crystal & space group & system & method & result & measured \\
\hline
monoclinic ScY$_{5}$La$_{6}$O$_{18}$ & No. 14 & - & HSE & computed band gap including spin-orbit coupling 6.11 eV & - \\
GeSi7C8 & P63mc & - & HSE & computed band gap including spin-orbit coupling 3.06 eV; density 3.62 g cm⁻³; decomposition energy ΔE$_{d}$ (compound minus competing phases) 53 meV per atom & - \\
wurtzite BeTe & - & temperature: 300, bands: hse06, carriers: holes, doping: 19 & derived from HSE06 and from r2SCAN's bands fitted to HSE06's (with spin-orbit coupling) & computed band gap including spin-orbit coupling 2.60 eV & BeTe (zinc blende, F-43m): band gap 2.8 eV (300 K, indirect, optical reflection) \\
hexagonal GaInO$_{3}$ & - & temperature: 300, bands: hse06, carriers: electrons, doping: 19 & derived from HSE06 and from r2SCAN's bands fitted to HSE06's (with spin-orbit coupling) & computed band gap including spin-orbit coupling 3.28 eV & GaInO3 (β-Ga2O3 type, C2/m): band gap 3.3 eV (approximate) \\
monoclinic Ta$_{3}$YLa$_{2}$O$_{12}$ & No. 15 & - & HSEsol & computed band gap including spin-orbit coupling 5.59 eV; density 7.88 g cm⁻³; decomposition energy ΔE$_{d}$ (compound minus competing phases) 18 meV per atom & - \\
triclinic Bi$_{6}$PbO$_{12}$ & No. 2 & - & HSE & computed band gap including spin-orbit coupling 1.73 eV & - \\
cubic Ga$_{2}$CaO$_{4}$ & No. 227 & temperature: 300, carriers: electrons, doping: 19 & r2SCAN's bands with HSE06's correction to the gap (with spin-orbit coupling) & computed band gap including spin-orbit coupling 4.54 eV & - \\
rhombohedral TaLiN$_{2}$ & No. 166 & temperature: 300, carriers: holes, doping: 19 & r2SCAN's bands with HSE06's correction to the gap (with spin-orbit coupling) & computed band gap including spin-orbit coupling 2.08 eV & - \\
triclinic Al$_{6}$Au$_{5}$HgMg$_{11}$LiO$_{24}$ & No. 2 & gap: HSE06, wavelength: 589, thickness: 500 & HSE06 (with r2SCAN's spin-orbit coupling added) & computed band gap including spin-orbit coupling 2.00 eV; computed lowest direct gap minus fundamental gap (SOC included) 0.18 eV & - \\
cubic ZrBaO$_{3}$ & No. 221 & - & r2SCANh & computed band gap including spin-orbit coupling 4.55 eV; density 6.22 g cm⁻³; decomposition energy ΔE$_{d}$ (compound minus competing phases) -53 meV per atom & ZrBaO3 (cubic perovskite, Pm-3m): band gap 4.8 eV (powder, UV-visible spectroscopy); ZrBaO3 (cubic, Pm-3m): density 6.26 g/cm³ (theoretical (X-ray) density) \\
Ca4SbBr5 & P2/m & - & derived from HSE06 and from r2SCAN's bands fitted to HSE06's (with spin-orbit coupling) & computed band gap including spin-orbit coupling 2.05 eV & - \\
tetragonal GaPbSbO$_{6}$ & No. 102 & temperature: 300, bands: hse06, carriers: electrons, doping: 19 & derived from HSE06 and from r2SCAN's bands fitted to HSE06's (with spin-orbit coupling) & computed band gap including spin-orbit coupling 1.81 eV & - \\
Ga2Te5 & I4/m & temperature: 600, carriers: holes, doping: 19 & r2SCAN's bands with HSE06's correction to the gap (with spin-orbit coupling) & computed band gap including spin-orbit coupling 1.46 eV & Ga2Te5 (I4/m): smallest direct gap 1.36 eV (film, optical absorption corrected for scattering) \\
Pb4Zr3GeO12 & R3m & - & HSE & computed band gap including spin-orbit coupling 3.77 eV; density 8.29 g cm⁻³; decomposition energy ΔE$_{d}$ (compound minus competing phases) 78 meV per atom & - \\
cubic AuBa$_{2}$P & No. 225 & temperature: 600, carriers: holes, doping: 19 & r2SCAN's bands with HSE06's correction to the gap (with spin-orbit coupling) & computed band gap including spin-orbit coupling 1.00 eV & - \\
Pb3Cu8ZnO8 & P2/c & - & r2SCAN+U & computed band gap including spin-orbit coupling 1.26 eV & - \\